Calculated properties

Te substituting for Ge in ZrGeO4 (I41/a) (1 in 4) was studied in HSE06 (remark: doubtful: it includes the strain energy of another functional's geometry), where its energy of substitution equals 4.4 eV.

Al_Ga^{×} in Ga2Al2N3P (Cmm2, no. 35) (32-atom cell, from the pure elements) was studied in PBEsol, where its formation energy E_f equals -1.2 eV.

In5As3Sb2 (C2/m, no. 12) was studied in PBEsol, where its minimum nearest-neighbour distance equals 2.767 Å.

A neutral Pd-on-Y antisite (18-fold site) in YPd3AuB (P-31m) (36-atom cell) was studied in r2SCAN, where its electronic DOS in a window of about ±0.4 eV centered on the Fermi energy equals 0.330 states/eV per atom.

Within PBEsol, VMnFeCo (F-43m, no. 216) (remark: doubtful) is found to have a cell volume per atom of 11 A^3/atom.

Within r2SCAN+SOC, Sc_Sr in infinite-layer SrCuO2 (P4/mmm, no. 123) (1 in 8) (remark: doubtful) is found to have an energy of substitution of -1.6 eV.

Within PBEsol, Va_Sc^{×} (site 2 of 4) in Sc4InAl2N7 (Cm, no. 8) (42-atom cell, from the pure elements) is found to have a formation energy E_f of 9.0 eV.

Within MACE-MPA-0 (machine-learned potential), the B20 iron monosilicide (001) surface (6.6 Å film) is found to have a surface energy σ of 2.1 J/m².

Within PBEsol, Nb3WMo2 (Cm, no. 8) is found to have an electronic DOS in a window of about ±0.2 eV centered on the Fermi energy of 0.577 states/eV per atom, a VRH shear modulus G of 94.58 GPa, an E_VRH of 250.3 GPa, a Poisson's ratio (Hill) of 0.323, a vL (polycrystal) of 5.721 km s⁻¹ and an isotropic aggregate VS of 2.923 km s⁻¹.

Within r2SCAN+SOC, the TaNbVW (110) surface (F-43m, no. 216) (6.7 Å film) is found to have a work function φ of 4.8 eV.

A neutral In vacancy in In2Se5 (I4/m) (28-atom cell, In-rich) was studied in AM05 (remark: doubtful: it includes the strain energy of another functional's geometry), where its formation energy E_f equals 3.7 eV.

Within r2SCAN, the Ba2RuO2Se2 (010) surface (C2/m, no. 12) (6.0 Å film) is found to have a largest local magnetic moment (spin contribution) of 1.316 μB.

SrMg2P2 (P-3m1, no. 164) was studied in HSE06, where its theoretical smallest valence-to-conduction band gap at the same k-point equals 2.990 eV.

Within HSE06, NbMoN (P3m1, no. 156) is found to have a theoretical band gap Eg of 0.0 eV.

Within r2SCAN+rVV10, Al substituting for Pb (next to 1 Se and 5 Te) in Pb4SeTe3 (P-1) (1 in 16) is found to have an energy of substitution of 1.0 eV.

Within v2-sregTM, the Pt3Ni2Au (110) surface (P4/mmm, no. 123) (5.8 Å film) is found to have an electronic DOS in a window of about ±0.2 eV centered on the Fermi energy of 1.254 states/eV per atom, a spin polarization P close to the Fermi level of -38.04 % and a largest local magnetic moment (spin contribution) of 0.996 μB.

the SnGeTe3 (010) surface (Ima2, no. 46) (12.6 Å film) was studied in r2SCAN (remark: doubtful), where its electronic DOS in a window of about ±0.2 eV centered on the Fermi energy equals 0.281 states/eV per atom.

Within r2SCAN, the α-PbO2-type tin dioxide (110) surface (Pbcn, no. 60) (7.3 Å film) is found to have a theoretical smallest valence-to-conduction band gap at the same k-point of 2.042 eV. As measured, SnO2 (Pbcn) has a band gap of 3.74 eV (film, optical transmission).

HfVZrCrN4 (Pmm2, no. 25) was studied in r2SCAN, where its crystallographic density Dx equals 8.408 g/cm^3, its average distance from each atom to its closest neighbor equals 2.151 Å, its unit-cell parameter a equals 3.125 Å, its lattice parameter b equals 4.431 Å, its c equals 6.114 Å and its Hf–neighbour distance averaged over the 6 closest atoms equals 2.205 Å.

Within PBEsol+D3(BJ), the U2W (100) surface (I4/mmm, no. 139) (8.5 Å film) is found to have a work function φ of 3.3 eV.

Zn6Te5Se (I222, no. 23) was studied in Stillinger-Weber (force field) (remark: doubtful: it relaxed to a cell whose proportions differ from the given one's by over 8%), where its isotropic aggregate VS equals 1.893 km s⁻¹ and its elastic Debye temperature θD equals 214.3 K.

Within PET-OMat-S (machine-learned potential), H_i^{×} in Pd14AuBi (P4/mmm, no. 123) (32-atom cell, from the pure elements) is found to have a formation energy E_f of -0.3 eV.

Ge_Sn in Tl2Sn2S3 (C2/c, no. 15) (1 in 8) was studied in PET-OMat-S (machine-learned potential), where its energy of substitution equals 0.4 eV.

Within HSEsol+SOC, LuYO4 (Cm, no. 8) is found to have a theoretical smallest valence-to-conduction band gap at the same k-point of 5.832 eV.